Simulation summary

Compound; Space group; Case; Method; Remark; Result; observed
rock-salt indium arsenide; -; -; GFN1-xTB (tight binding); without LO-TO splitting; ω_max(Γ) 208 cm^-1; InAs (F-43m): highest zone-centre phonon 216.3 cm⁻¹ (Raman line scan)
hexagonal AuGa5; P-62m; -; r²SCAN; -; heat of formation 0.11 eV atom⁻¹; -
cubic Li6OTe2; Fm-3m; -; SevenNet-l3i5 (machine-learned potential); -; K0 25 GPa; -
cubic CaLaInSn; F-43m; -; HSE; -; heat of formation -0.61 eV atom⁻¹; -
tetragonal Al4PAs2Sb; I-42m; -; GGA-PBEsol; -; heat of formation -0.37 eV atom⁻¹; -
orthorhombic AlSBr; Pmn21; -; MACE-MPA-0+D3(BJ) (machine-learned potential); -; lowest ω_opt(Γ) (< 0 if imaginary) 42.94 cm^-1; -
monoclinic ScSbO4; P21/c; -; GGA-PBEsol; -; me* 0.45 m_0; -
Hf2WPd; P4/mmm; +4.5% uniaxial strain along [110]; rev-vdW-DF2; -; "D(E) averaged from about 0.2 eV below to about 0.2 eV above EF 0.736 states/eV per atom; mean Fermi velocity ⟨vF⟩ 4.018 10⁵ m/s; E(ε) − E(0) 20.34 meV atom⁻¹; uniaxial tensile stress (negative in compression) 7.550 GPa"; -